Task: estimate the DD-r2SCANH result for open-framework silicon (Si24) (space group Cmcm).
Answer: computed band gap 1.09 eV
Measurements on Si (Cmcm) find a band gap of 1.3 eV (orthorhombic o-Si24 (CAS zeolite type), quasidirect, approximate).

Task: estimate the HISS result for NbTi₃C₄ (space group Cmmm).
Answer: computed band gap 0.00 eV

Task: estimate the DD-r2SCANH result for SrCa₂TeO₆ (space group R3̄).
Answer: computed band gap 6.84 eV

Task: estimate the DFT (PBEsol) result for MgRhGa (space group P6̄2m).
Answer: computed band gap 0.00 eV

Task: estimate the HSEsol result for AgNi2Ga (space group P4/mmm).
Answer: computed band gap 0.00 eV

Q: What does GFN1-xTB (tight binding) give for PbGe₅C₂ (space group Pmm2)?
A: The computed band gap is 0.00 eV.

Task: estimate the SCAN result for Os₂B₃ (space group P6₃/mmc).
Answer: computed band gap 0.00 eV

Q: What does r2SCAN meta-GGA give for ZrAg₂In₄ (space group P4/mmm)?
A: The computed band gap is 0.00 eV.

Q: What does DFT (PBEsol) give for TaNi5 (space group F-43m) (+2.4% uniaxial strain along [111])?
A: The computed band gap is 0.00 eV.

Task: estimate the r2SCAN0+SOC result for rhombohedral antimony tritelluride.
Answer: computed band gap 0.51 eV
As measured, it has a band gap of 0.3 eV (300 K).

Q: What does HSE06 hybrid DFT give for gamma-TaNO?
A: The computed band gap is 3.40 eV.
Experimentally, it has a band gap of 2.03 eV (powder, optical).

Task: estimate the sX-LDA result for InGa₂AlSb₄ (space group I4̄2m).
Answer: computed band gap 0.71 eV

Q: What does r2SCAN+rVV10 give for Pb₂GeSi₇ (space group R3m)?
A: The computed band gap is 0.00 eV.

Task: estimate the WC result for PtPd (space group Pmmn).
Answer: computed band gap 0.00 eV

Task: estimate the GW (G0W0@r2SCAN) result for ScAgTe2 (space group R3m).
Answer: computed band gap 1.25 eV

Task: estimate the HSE06 hybrid DFT result for ScPd₄ZnGa₂ (space group P4/mmm).
Answer: computed band gap 0.00 eV

Q: What does HISS give for Ga₃AlBP₅ (space group R3m)?
A: The computed band gap is 1.98 eV.

Task: estimate the TASK result for Li₂MnSnSe₄ (space group I4̄) (+1.5% equibiaxial strain in (001)).
Answer: computed band gap 2.58 eV
As measured, unstrained Li2MnSnSe4 (orthorhombic) has a band gap of 2.03 eV.

Q: What does DFT-LDA give for ScSeH (space group P6̄m2) (in the ScSH lattice)?
A: The computed band gap is 0.33 eV.

Q: What does r2SCAN+SOC give for Ti₂TaWN₂ (space group P4mm)?
A: The computed band gap is 0.00 eV.

Task: estimate the LDA (VWN) result for Ti2CuGe (space group P4/mmm) (-0.5% biaxial strain in the (001) plane).
Answer: computed band gap 0.00 eV

Task: estimate the WC result for strontium orthogermanate (space group P2₁/m) (under 6 GPa).
Answer: computed band gap 3.81 eV

Q: What does rev-vdW-DF2 give for Al3BAs4 (space group R3m)?
A: The computed band gap is 0.40 eV.

Q: What does HSEsol+SOC give for Ga₄Sn₂TeS (space group I4̄)?
A: The computed band gap is 0.59 eV.

Q: What does HSE06 hybrid DFT give for Ag₂HgSiSeTe₃ (space group Cm)?
A: The computed band gap is 0.85 eV.

Q: What does DFT (PBEsol) give for Sc₂GeSb (space group R3̄m) (in the Sc₂SnSb lattice)?
A: The computed band gap is 0.00 eV.

Q: What does OFR2 give for ZrRu₂Si₂ (space group I4/mmm)?
A: The computed band gap is 0.00 eV.

Task: estimate the r2SCAN+D3(BJ) result for Ag₂HfCl₆ (space group P3̄1m).
Answer: computed band gap 2.94 eV

Task: estimate the HSE06 hybrid DFT result for SrCd₂P₂ (space group P3̄m1).
Answer: computed band gap 1.39 eV
In experiments on it, the band gap is 1.29 eV (a direct gap, at 298 K, by photoluminescence, on a powder).

Task: estimate the mBEEF result for γ-indium monoselenide.
Answer: computed band gap 0.91 eV
In experiments on it, the band gap is 1.26 eV (300 K, Photoluminescence).

Q: What does DFT (PBEsol) give for B₄N₃P (space group Cm)?
A: The computed band gap is 0.55 eV.

Q: What does PBE0 give for AlB₂P₂As (space group Imm2) (under 7.5 GPa)?
A: The computed band gap is 1.53 eV.